Simulation summary

crystal & space group & expt. & theory & result \\
\hline
Au1 Ba2 Ga5 & Cmcm, orthorhombic & - & DFT (r2SCAN) & intraband plasma frequency 2.67 eV; RMS Fermi velocity 4.08 ×10⁵ m/s; ρ$_0$ × λ 30.9 ×10⁻¹⁶ Ω m²; minimum plasma energy ħω_p 1.92 eV; largest principal value of ω$_p$ 2.98 eV; best-axis ρλ 24.9 ×10⁻¹⁶ Ω m² \\
Ag1 Mg4 Y3 & P4/mmm, tetragonal & - & DFT (r2SCAN) & Y 4d PDOS at E$_F$ (states/eV/Y atom) 1.26; Ag 4d PDOS at E$_F$ (states/eV/Ag atom) 0.026 \\
Si1 Zr3 & P4$_2$/n, tetragonal & - & DFT (r2SCAN) & Bader partial charge averaged over Zr sites 0.73 e; Bader partial charge averaged over Si sites -2.18 e \\
Ca2 Mg1 Sn8 & P4/mmm, tetragonal & - & DFT (r2SCAN) & occupation n_5s per Sn atom 1.7; E$_F$-referenced center of mass of the occupied Sn 5s partial DOS -6.87 eV; occupation n_5p per Sn atom 2.8; E$_F$-referenced center of mass of the occupied Sn 5p partial DOS -2.77 eV \\
Ge1 Ni8 V2 & C2/m, monoclinic & - & DFT (r2SCAN) & volume-normalised absorption cross-section of a small spherical particle in water over 400–700 nm 10 μm²/μm³; volume-normalised absorption cross-section of a small spherical particle in water over 700–1350 nm 3.4 μm²/μm³ \\
Ca6In5 & Immm & - & DFT (r2SCAN) & volume-normalised absorption cross-section of a small spherical particle in water over 400–700 nm 26 μm²/μm³; volume-normalised absorption cross-section of a small spherical particle in water over 700–1350 nm 6.7 μm²/μm³ \\
Au2 In1 Ni2 & Imma, orthorhombic & - & DFT (r2SCAN) & ⟨ε$_2$^inter⟩ (800–2500 nm) 33 \\
stannous sulfide (SnS) & I4/m, tetragonal & SnS (orthorhombic alpha, Pnma): smallest direct gap = 1.5 eV; SnS (orthorhombic, Pnma): band gap = 1.1 eV (approximate) & r2SCAN+rVV10 & calculated minimum direct band gap 1.53 eV; calculated band gap including spin-orbit coupling 0.98 eV \\